Calculated properties

formula & space group & system & method & calculated band gap [eV] & lab value \\
\hline
Cs3Sb2Br9 & P-3m1 & - & HSE06, corrected for spin-orbit coupling & 2.36 & optical gap 2.52 eV (powder, absorption edge) \\
alpha-NaVO3 & C2/c & - & AM05 & 3.28 & band gap 3.1 eV (powder, 295 K, diffuse reflectance) \\
Li$_2$In$_2$GeS$_6$ & #9 & - & r2SCAN+rVV10 & 2.41 & band gap 3.45 eV \\
BeBr$_2$ & #72 & - & HSEsol & 6.42 & - \\
CsYZnSe$_3$ & #63 & r2SCAN+rVV10 optimized structure & DD-RSH-CAM with spin-orbit coupling & 3.59 & optical gap 2.41 eV (orthorhombic, (010) face) \\
ScSI & #59 & - & RPBE & 1.90 & - \\
Cs$_2$Ag$_2$TiS$_4$ & #132 & r2SCAN+rVV10 optimized structure & G₀W₀@r2SCAN, plus r2SCAN's shift by spin-orbit coupling & 2.87 & band gap 2.44 eV (optical absorption) \\
Sr$_2$Si$_5$N$_8$ & #31 & - & LAK & 3.74 & optical gap 4.4 eV (approximate, reflection spectrum) \\